Within LDA, 1T-NbSe2 (P-3m1) (+1.5% uniaxial strain along [1-100], other dimensions held) is found to have a DOS near EF (about ±0.2 eV) of 0.545 states/eV per atom, an average band velocity magnitude at EF of 5.105 10⁵ m/s, an elastic strain energy of 1.944 meV per atom and a uniaxial normal stress (compression negative) of 2.191 GPa.
CuGeF₆ (P-1) was studied in r²SCAN-L, where its net magnetic moment μ equals 0.12 μB per atom.
Nb₅Si (Cmmm) was studied in r²SCAN, where its DOS near EF (about ±0.2 eV) equals 0.745 states/eV per atom.
Within r²SCAN, Mo₄IrPt₃ (Amm2) is found to have a DOS near EF (about ±0.2 eV) of 0.545 states/eV per atom.
fluorite-type SrCl₂ (Fm-3m) (-4.5% (001) biaxial strain) was studied in GGA-PBEsol, where its theoretical density equals 3.392 g/cm³, its mean nearest-neighbor separation equals 2.936 Å, its shortest Cl–neighbor distance in the first coordination shell equals 2.936 Å, its longest Cl–neighbour distance in the first coordination sphere equals 2.936 Å and its strain along the (001) plane normal equals 2.970 %. In the lab, unstrained SrCl2 (cubic, Fm-3m) shows a density of 3.05 g/cm³.
Within r²SCAN, HfZrZnIn (I4/mmm) (P = 5 GPa) is found to have a DOS near EF (about ±0.2 eV) of 0.757 states/eV per atom.
CaAgSeCl (R-3m) ((0001)-plane biaxial strain: +3%, cell clamped out of plane) was studied in r²SCAN+D3(BJ) (remark: without LO-TO splitting), where its maximum zone-center phonon frequency (no LO-TO splitting) equals 241 cm^-1.
Within GGA-PBEsol, ordered Ga₀.₄Al₀.₆N (I4/mmm) (P = 6 GPa) is found to have a theoretical band gap of 2.09 eV. In experiments on Ga0.4Al0.6N (alloy, P63mc), the band gap is 5.0 eV (film, 10 K, band-edge photoluminescence peak).
Within r²SCAN, MgScNO (P4/mmm) is found to have a K0 of 189 GPa.
Al₄Ga₂SbAs₅ (R3) was studied in GGA-PBEsol, where its electron band mass equals 0.07 mₑ.
Within GGA-PBEsol, Ca₃Ag₂Cu (Cmmm) is found to have a formation energy per atom of -0.19 eV per atom.
Ru2Ir3Ag (P4/mmm) was studied in LDA, where its formation energy per atom equals 0.09 eV per atom.
Within evGW0@r²SCAN, Sc3Al2N5 (R-3m) is found to have a theoretical minimum direct band gap of 2.901 eV.
Within vdW-DF3-opt1, VCoGe (P6₃/mmc) (-1.6% (0001) biaxial strain) (remark: doubtful: the average over energy may be far from the value at the Fermi level itself, and can even change the other way) is found to have a DOS near EF (about ±0.2 eV) of 1.042 states/eV per atom.
Within Stillinger-Weber (force field), Zn4SSe2Te (Pmm2) (remark: without LO-TO splitting) is found to have a maximum zone-center phonon frequency (no LO-TO splitting) of 428 cm^-1.
Within HISS, Sc₂MnRu₂Sn (C2/m) (remark: doubtful: it includes the strain energy of another functional's geometry) is found to have a Sc₂Ru₃Sn–Sc₂Mn₃Sn mixing energy (P-3m1 endmembers as reference) of -60.62 meV per atom.
KAg2AsCl6 (R-3) was studied in MS2 (remark: doubtful: it includes the strain energy of another functional's geometry), where its formation energy per atom equals -0.83 eV per atom.
Within optB88-vdW, CaSb2SnO6 (R3) is found to have a theoretical band gap of 3.16 eV.
Within r²SCAN, GeHf₃O₈ (P2/m) is found to have a theoretical band gap of 3.18 eV.
Within PET-OMAD-S (machine-learned potential), Ga₂SbSe₄ (I4/m) is found to have a minimum optical phonon frequency ω_min at the Γ point (imaginary modes negative) of -78.12 cm^-1.
RbAu3Te2 (P-3m1) was studied in PET-OMat-S (machine-learned potential), where its formation energy per atom equals -0.40 eV per atom.
Ge₉C (R3m) (uniaxial strain ∥ [0001]: +0.8%) was studied in PET-OMAD-S (machine-learned potential) (remark: without LO-TO splitting), where its maximum zone-center phonon frequency (no LO-TO splitting) equals 602 cm^-1.
YZr₂N₃ (I4/mmm) (+0.5% (001) biaxial strain) was studied in WC, where its DOS near EF (about ±0.2 eV) equals 0.269 states/eV per atom, its elastic strain energy equals 1.084 meV per atom and its mean biaxial stress (tension positive) equals 2.606 GPa.
Within r²SCAN, InAlN2 (P3m1) (at 2.5 GPa) is found to have a (V − V0)/V0 of -1.436 %.
AuAsTe (Cm) was studied in r²SCAN+D3(BJ) (remark: without LO-TO splitting), where its maximum zone-center phonon frequency (no LO-TO splitting) equals 219 cm^-1.
Within LDA, PbSi₇ (R3) is found to have a V/N of 19.3 Å³/atom.
Within PET-OMat-S (machine-learned potential), D019 WCo₃ ((0001)-plane biaxial strain: -3%, cell clamped out of plane) is found to have a minimum optical phonon frequency ω_min at the Γ point (imaginary modes negative) of 119.1 cm^-1.
Within PET-OMAD-S (machine-learned potential), Ga₄AlAsSb₄ (R3m) (remark: without LO-TO splitting) is found to have a maximum zone-center phonon frequency (no LO-TO splitting) of 323 cm^-1.
Within PET-OMat-S (machine-learned potential), alpha-Si₃N₄ (+1.5% (11-20) biaxial strain) is found to have a V/N of 10.9 Å³/atom. In experiments on unstrained Si3N4 (P31c), the volume is 10.49 Å³/atom (diffraction).
MgHgZn₂S₄ (R3m) (-1.2% (0001) biaxial strain) was studied in HSE06 (remark: without LO-TO splitting), where its maximum zone-center phonon frequency (no LO-TO splitting) equals 387 cm^-1.
CsRbMg₂Bi₂ (P4mm) was studied in optB88-vdW, where its harmonic mean of the directional hole effective masses equals 0.407 mₑ.
CoNi₂ (I4/mmm) (-0.5% (001) biaxial strain) was studied in SevenNet-0 (machine-learned potential), where its elastic strain energy equals 0.348 meV per atom and its mean biaxial stress (tension positive) equals -1.056 GPa.